Simulation summary

## ordered Mg0.4Zn0.6O (R3m, No. 160)
DFT-HSE06 results
calculated energy gap: 3.07 eV
experiment: Mg0.4Zn0.6O (alloy, wurtzite, P63mc): optical gap 4.35 eV (film, 298 K, direct-gap plot, excitonic edge, barrier layer, optical transmittance)

## KNa2AuS2 (Pnnm, No. 58)
DFT-HSE06 results
frequency of the lowest Γ-point optical mode (negative values denote imaginary frequencies): 15.99 cm⁻¹

## V2W2O11 (R-3m, No. 166)
DFT-PBEsol results
remark: doubtful: it includes the strain energy of another functional's geometry
E_form: -2.13 eV per atom

## Ta8MnMo (P-1), at 10 GPa
DFT-r2SCAN results
volume: 16.3 Å³ per atom

## GeBi2SeTe3 (R3m, No. 160), +1.2% (11-20) biaxial strain
DFT (LDA) results
strain energy per atom: 2.175 meV/atom
average of the two in-plane principal stresses (tension taken as positive): 0.978 GPa

## Pt3Si2 (P-3m1, No. 164), in the unit cell of Ir3Si2
DFT-PBEsol results
calculated energy gap: 0.00 eV

## WCoRu (Imm2, No. 44)
PET-OMat-S (machine-learned potential) results
frequency of the lowest Γ-point optical mode (negative values denote imaginary frequencies): 93.50 cm⁻¹

## Pt3Au6ZnHg2 (Cmm2, No. 35), -1% (100) biaxial strain
PET-OMat-S (machine-learned potential) results
frequency of the lowest Γ-point optical mode (negative values denote imaginary frequencies): 40.68 cm⁻¹

## Ce3GaN (Pm-3m, No. 221)
DFT-HSE06 results
remark: doubtful
volume: 24.8 Å³ per atom

## Ga3BN4 (P-43m, No. 215)
PBEsol+D4 results
calculated energy gap: 2.62 eV

## TlInBr3 (R3, No. 146)
PET-OMAD-S (machine-learned potential) results
compression modulus: 18 GPa

## LaYCu2Ge2 (P-3m1, No. 164)
DFT-PBEsol results
C33: 109.6 GPa
C44: 60.69 GPa
directionally averaged bare plasma frequency: 2.684 eV
ωp (basal plane): 3.009 eV
free-carrier plasma energy in the c direction: 1.869 eV
direction-averaged resistivity scaling figure of merit (ρ0λ): 31.34 10⁻¹⁶ Ω m²

## ordered Al0.5In0.5P0.25As0.25Sb0.5 (Cm, No. 8), -1.5% [100] uniaxial strain, lateral dimensions fixed
DFT-r2SCAN results
frequency of the lowest Γ-point optical mode (negative values denote imaginary frequencies): 37.59 cm⁻¹

## ordered Hf0.5Ti0.5Au (P4mm, No. 99), -2.25% (001) biaxial strain
DFT-r2SCAN results
calculated energy gap: 0.00 eV

## BeSe (P-3m1, No. 164)
HSE06+D3 results
remark: without LO-TO splitting
ω_max(Γ): 531 cm⁻¹
experiment: BeSe (F-43m): highest zone-centre phonon 501 cm⁻¹ (film, Raman scattering)

## BaMgCu2 (R-3m, No. 166)
DFT (LDA) results
calculated energy gap: 0.00 eV

## Ca4BiTeSBr (I-4m2)
r²SCAN+D3(BJ) results
calculated energy gap: 1.43 eV

## Ca2CdO3 (Immm)
MACE-MPA-0 (machine-learned potential) results
remark: without LO-TO splitting
ω_max(Γ): 394 cm⁻¹

## FeCo3Mn4 (Im-3m, No. 229)
DFT-PBEsol results
C44: 155.2 GPa
maximum local spin moment: 2.509 μ_B
ν (Hill average): 0.294
polycrystalline P-wave velocity: 6.651 km s⁻¹
transverse sound velocity vt of the polycrystalline aggregate: 3.595 km s⁻¹
Debye temperature from elastic constants: 537.5 K

## NiSnO3 (R3c, No. 161)
rigid-ion Morse (force field) results
remark: not the ground state
compression modulus: 187 GPa

## MoNi (Pmma, No. 51), in the unit cell of MoIr
DFT-PBEsol results
frequency of the lowest Γ-point optical mode (negative values denote imaginary frequencies): 51.99 cm⁻¹

## LuGaTe3 (Cmc21, No. 36)
PET-MAD-S 1.6+D3(BJ) (machine-learned potential) results
E_form: -0.96 eV per atom

## Mn4Pt4BiSb3 (P-43m, No. 215)
DFT-HSE06 results
volume: 20.6 Å³ per atom

## ordered Sc0.5Ga0.5N (P4/nmm, No. 129)
r²SCAN+D3(BJ) results
E_form: -1.24 eV per atom

## BeCdSeTe (Pmm2, No. 25), +1% [001] uniaxial strain
DFT-PBEsol results
remark: doubtful
static εr: 10.9

## ZnGeO3 (Amm2, No. 38)
DFT (LDA) results
remark: without LO-TO splitting
ω_max(Γ): 860 cm⁻¹

## Sr3Al2O6 (I4/mmm), +0.8% biaxial strain in the (001) plane
DFT-PBEsol results
volume: 13.0 Å³ per atom

## W6AlSi (Pm-3, No. 200)
DFT-HSE06 results
frequency of the lowest Γ-point optical mode (negative values denote imaginary frequencies): 121.6 cm⁻¹

## ordered Ba0.5Sr0.5F (R-3m, No. 166), -1.5% (0001) biaxial strain
HSE12s results
density of states within about 0.2 eV of the Fermi energy: 0.211 states/eV per atom
mean Fermi velocity ⟨vF⟩: 2.742 10⁵ m/s
strain energy per atom: 2.953 meV/atom
average of the two in-plane principal stresses (tension taken as positive): -1.126 GPa

## CsBrCl2 (R-3m, No. 166)
DFT-PBEsol results
lattice parameter along the a axis: 6.135 Å
lattice parameter c: 11.74 Å
mass per unit volume: 3.693 g/cc
average nearest-neighbor distance ⟨dNN⟩: 2.666 Å

## LaNiCuGa (R3m, No. 160), +3% [1-100] uniaxial strain
DFT-r2SCAN results
volume: 19.1 Å³ per atom

## Zr3PdPt2Zn3In3 (Imm2, No. 44), under 5 GPa pressure
DFT-r2SCAN results
density of states within about 0.4 eV of the Fermi energy: 0.341 states/eV per atom